DFT results

[vdW-DF-C09] CaGa2O4 (Fd-3m): volume per atom = 11.9 Å³/atom; vs experimental value: CaGa2O4 (P21/c): volume 13.29 Å³/atom (diffraction)
[PET-OMat-S (machine-learned potential)] Rb2NaCe3S6 (C2/m): volume per atom = 28.9 Å³/atom
[AM05] SnSi2 (I41/amd), +1.6% biaxial strain in the (110) plane: volume per atom = 24.9 Å³/atom
[LDA] In2Al3As4Sb (Cm): volume per atom = 25.4 Å³/atom
[SOGGA] ordered Sr₀.₅Ca₀.₅S₂ (P2/c): volume per atom = 23.5 Å³/atom
[HSE06] Ag1 In1 Mg1 Pt1 (F-43m): volume per atom = 17.6 Å³/atom
[r2SCAN] Sc2MnCo2Sn (P-3m1): volume per atom = 16.1 Å³/atom
[PBEsol] Ga2 Ru3 W1 (P4/mmm): volume per atom = 13.8 Å³/atom